- Al31C16S8SbSe8 (P1, triclinic): HSE06 with spin-orbit coupling Eg (HSE06+SOC) 1.03 eV, HSE06 spin-splitting energy ΔE at the VBM 0.000 meV, CB-edge spin splitting Δc from HSE06 0.000 meV, HSE06 linear spin-splitting constant α_CBM 0.01 eV Å, Rashba contribution to the spin texture at the conduction band edge (HSE06) 0.00 %, valley splitting energy at the top of the valence band with the HSE06 hybrid functional 0.000 meV
- Cl5Cs2ISn2 (Amm2, orthorhombic): HSE06 with spin-orbit coupling Eg (HSE06+SOC) 1.37 eV, HSE06 spin-splitting energy ΔE at the VBM 23 meV, VBM k-linear spin-splitting strength (HSE06+SOC) 0.89 eV Å, Rashba-like share of the spin pattern at the top of the valence band (HSE06 hybrid functional) 94 %, HSE06 share of the spin texture along one axis near the VBM 74 %, overall uniaxial spin fraction at the valence band maximum in HSE06 74 %
- β-HgS (F-43m): HSE06 with spin-orbit coupling Eg (HSE06+SOC) 0.34 eV, HSE06 valence-band split-off energy 0.054 eV, HSE06 spin-splitting energy ΔE at the VBM 0.000 meV, VBM k-linear spin-splitting strength (HSE06+SOC) 0.01 eV Å, Rashba-like share of the spin pattern at the top of the valence band (HSE06 hybrid functional) 0.00 %, CB-edge spin splitting Δc from HSE06 0.000 meV [measured: HgS (F-43m): optical gap 0.54 eV (film, absorption edge from transmission and reflection)]
- CaPb7Zr4Ti4O24 (Fmm2): HSE06 with spin-orbit coupling Eg (HSE06+SOC) 3.30 eV, HSE06 spin-splitting energy ΔE at the VBM 9 meV, VBM k-linear spin-splitting strength (HSE06+SOC) 0.29 eV Å, Rashba-like share of the spin pattern at the top of the valence band (HSE06 hybrid functional) 100 %, HSE06 share of the spin texture along one axis near the VBM 50 %, overall uniaxial spin fraction at the valence band maximum in HSE06 50 %